Calculated properties

When orthorhombic Ni₂Pd₂Cu [Cmcm] is calculated with GGA-PBEsol, the theoretical band gap is 0.0 eV.
We ran SG4 on monoclinic Cu₆Sn₅ [C2/c] and found that its theoretical band gap is 0.0 eV. Experimentally, it has a band gap of 0 eV (metallic, no gap).
We ran HSEsol on orthorhombic MnSn₂TaO₈ [Immm] and found that its theoretical band gap is 2.2 eV.
We ran r2SCAN+rVV10 on orthorhombic HfNi₂Ru₄Zn [Amm2] ((001) in-plane biaxial strain of -2.25%) and found that its theoretical band gap is 0.0 eV.
When orthorhombic Co₅SnAs₂ [Immm] is calculated with HSE, the theoretical band gap is 0.0 eV.
We ran HSE06@PBE on chalcopyrite magnesium silicon nitride ((001) in-plane biaxial strain of +1.2%) and found that its theoretical band gap is 4.8 eV. Measurements on unstrained MgSiN2 (wurtzite-type superstructure, orthorhombic, Pna21) find a band gap of 5.6 eV (powder, X-ray absorption and emission spectroscopy).
We ran revPBE0 on rhombohedral GdInS₂ [R3̄m] (remark: doubtful: the k-points may have missed a band edge, or a crossing of bands) and found that its theoretical band gap is 2.1 eV.
When tetragonal HfCrAl₆ [P4/mmm] is calculated with LDA (VWN), the theoretical band gap is 0.0 eV.
When cubic AuSnSb [P4̄3m] is calculated with MS0, the theoretical band gap is 0.0 eV.
When rhombohedral V₄TiC₅ [R3̄m] (P = 1.5 GPa) is calculated with HSE, the theoretical band gap is 0.0 eV.
When trigonal ordered Mg₂SnS₀.₅Te₂.₅ [P3m1] is calculated with HSE, the theoretical band gap is 0.2 eV.
We ran AK13 on monoclinic Mg₂SnCdSe₄ [C2/m] ((010) in-plane biaxial strain of +1.5%) and found that its theoretical band gap is 1.0 eV.
We ran HSE06@PBE on hexagonal RbCdCO₃F [P6̄m2] and found that its theoretical band gap is 3.5 eV. As measured, it has an optical gap of 5.05 eV (powder, diffuse reflectance).
We ran PBEsol+DMFT on trigonal Rb₂NaFeH₆ [P3̄m1] and found that its theoretical band gap is 0.6 eV.
When cubic HgSnBi₂ [Fm3̄m] is calculated with HSE, the theoretical band gap is 0.0 eV.
When tetragonal ThFe₂Si₂ [I4/mmm] (-3.6% axial strain along [100] at fixed cross-section) is calculated with optB86b-vdW, the theoretical band gap is 0.0 eV.